formula  space group  system  functional  remark  result  measured
W3Ta2CN4  Cm  -  DFT (PBEsol)  -  volume 10.3 A^3/atom  -
Al3Ga2YN6  P3m1  -  HSE03  -  theoretical direct band gap 3.297 eV  -
Al2GaInO6  R3  -0.8% equibiaxial strain in (0001)  DFT (PBE)  -  a 5.042 angstrom; c-axis lattice parameter 13.65 angstrom; ρ 5.544 g/cm3; mean nearest-neighbour (NN) spacing 1.931 angstrom; min. In–1NN distance 2.088 angstrom; longest center-to-vertex distance in the In coordination polyhedron 2.283 angstrom  -
W2Se3Te  P2_1/m  -  GW (G0W0@PBEsol)  -  theoretical direct band gap 1.244 eV  -
molybdenum ditelluride  P2_1/m  +3% equibiaxial strain in (001)  DFT-LDA  -  volume 25.4 A^3/atom  unstrained MoTe2 (P63/mmc): volume 24.96 Å³/atom (diffraction)
Re3N  P-6m2  +1% equibiaxial strain in (11-20)  r2SCAN meta-GGA  doubtful: the k-mesh, or the interpolation on it, may be too coarse  average DOS within approximately ±0.2 eV of the Fermi level 0.437 states/eV per atom; mean magnitude of the group velocity on the Fermi surface 6.077 10⁵ m/s  -
NbLaPb2O6  C2/m  -  DFT (PBE)  -  a 10.14 angstrom; b 5.974 angstrom; c-axis lattice parameter 6.278 angstrom; ρ 7.769 g/cm3; mean nearest-neighbour (NN) spacing 2.145 angstrom; cell angle beta (conventional cell) 123.4 deg  -
GeTiO4  P-421m  -  DFT (PBEsol)  -  electron effective mass m* 1.34 mₑ  -
MoHfC2  R-3m  -  DFT (PBE)  -  average DOS within approximately ±0.2 eV of the Fermi level 0.325 states/eV per atom; mean magnitude of the group velocity on the Fermi surface 4.926 10⁵ m/s  -
lead hafnate  P4mm  -  HSEsol  doubtful: it includes the strain energy of another functional's geometry  E − E(Pm-3m) -39.08 meV/atom  -
SrBa2O3  P-3m1  -  DFT (PBE)  doubtful  orientationally averaged effective hole mass (harmonic average) 1.083 mₑ  -
copper silver selenide  P4/nmm  -  DFT (PBEsol)  -  a 4.068 angstrom; c-axis lattice parameter 6.112 angstrom; ρ 8.223 g/cm3; mean nearest-neighbour (NN) spacing 2.611 angstrom; min. Ag–1NN distance 2.693 angstrom; longest center-to-vertex distance in the Ag coordination polyhedron 2.890 angstrom  a = 4.08, c = 6.29 Å (Cu2Sb type), density 7.91 g/cm³ (tetragonal)
Mn2Na2PAs  P4mm  AFM stacking of FM (001) layers  DFT (PBEsol)  -  volume 16.8 A^3/atom  -
Ge3Si  P3m1  -1.5% uniaxial deformation along [0001], cell otherwise fixed  Tersoff (force field)  -  E(ε) − E(0) 2.693 meV/atom; σ (uniaxial, tension positive) -2.650 GPa  -
Zn3MgO4  Amm2  +2.25% uniaxial deformation along [001], cell otherwise fixed  DFT (PBE)  -  mean nearest-neighbour (NN) spacing 1.985 angstrom; min. O–1NN distance 1.980 angstrom; longest center-to-vertex distance in the O coordination polyhedron 2.063 angstrom  -
Si2GeO6  C222  +3% equibiaxial strain in (001)  rigid-ion Morse (force field)  -  E(ε) − E(0) 10.59 meV/atom; avg. in-plane stress (+ = tension) 3.766 GPa  -